Simulation summary

formula & symmetry & case & functional & Pourbaix decomposition energy at pH 13 and 1.5 V [eV/atom] & atomic fraction lost to dissolution or gas evolution at pH 13 and 1.5 V (excluding O and H) [%] & volume of O-bearing solid corrosion products normalized to the volume of material consumed (pH 13, 1.5 V) \\
\hline
NaSrFeIrO$_{6}$ & R3 & pH: 13 & a Pourbaix diagram (r2SCAN+U, with tabulated energies of ions and oxides) & 0.08 & 75 & 0.2 \\